monoclinic InAl5N6 (space group Cm)
functional: DFT (PBEsol)
lattice parameter along the a axis: 11.67 Å
unit cell dimension b: 3.171 Å
unit-cell parameter c: 7.528 Å
density: 4.114 g/cm3
average nearest-neighbor distance: 1.906 Å
conventional unit-cell parameter β: 104.6 °

B2 NiAl (space group Pm-3m)
functional: DFT (PBE)
lattice parameter along the a axis: 2.893 Å
density: 5.878 g/cm3
average nearest-neighbor distance: 2.505 Å
minimum atomic pair distance r_min: 2.505 Å
experiment: a = 2.881 Å (diffraction), density 5.9 g/cm³ (B2)